Crystal	Symmetry	System	experimental value	Method	Remark	Result
ScMg2Se3F	P-6m2, hexagonal	(0001) plane strained biaxially by +3%	-	HSE06 hybrid DFT	-	theoretical band-gap energy 2.50 eV
Mn2SSe	C222	-	-	SevenNet-l3i5 (machine-learned potential)	doubtful	bulk modulus B 63 GPa
SrBiO2I	Cmcm, orthorhombic	(010) plane strained biaxially by +1%	-	r2SCAN+D4	without LO-TO splitting	highest Γ-point phonon frequency 531 cm-1
Ta	Im-3m	at 4 GPa	Ta (bcc, Im-3m) at ambient pressure: a = 3.303 Å (85 K, powder X-ray diffraction), density = 16.65 g/cm³	DFT (PBEsol)	-	unit-cell parameter a 3.261 Å; density 17.33 g cm⁻³; average nearest-neighbor distance 2.824 Å; shortest Ta nearest-neighbour distance 2.824 Å; largest Ta–ligand distance in the first coordination shell 2.824 Å; volumetric strain -1.824 %
magnesium germanium nitride	R3m, rhombohedral	-	-	DFT (PBE)	-	lowest zone-center optical phonon frequency (negative if imaginary) 153.0 cm-1
Ir11Ni	P-6m2, hexagonal	-	-	r2SCAN meta-GGA	-	V/N 14.0 Å^3/atom
yttrium orthotantalate	P21, monoclinic	sheared by +3.38% between the [001] and [010] axes	-	PET-MAD-S 1.6+D3(BJ) (machine-learned potential)	-	strain energy per atom 3.174 meV atom⁻¹; σ_shear 2.610 GPa
InAlO3	P63/mmc, hexagonal	+1% strain along [0001], no Poisson relaxation	-	PBEsol0	-	theoretical band-gap energy 4.57 eV
GaGe2SbTe5	P3m1	+0.75% biaxial strain in the (0001) plane	-	PBE+rVV10L	doubtful	density of states N(E) averaged over approximately EF ± 0.2 eV 0.290 states/eV per atom
CsKS	F-43m, cubic	-	-	r2SCAN+D4	-	V/N 39.9 Å^3/atom
wurtzite GaN	P63mc	+1% uniaxial strain along [0001]	-	DFT (PBEsol)	-	strain energy per atom 1.186 meV atom⁻¹; σ_uniaxial (tensile > 0) 3.466 GPa
Ru4Pt2NiAl7	P4mm	+1.2% uniaxial strain along [110]	-	r2SCAN meta-GGA	-	unit-cell parameter a 3.035 Å; lattice constant c 20.39 Å; density 9.216 g cm⁻³; average nearest-neighbor distance 2.545 Å; shortest Ru nearest-neighbour distance 2.517 Å; largest Ru–ligand distance in the first coordination shell 3.035 Å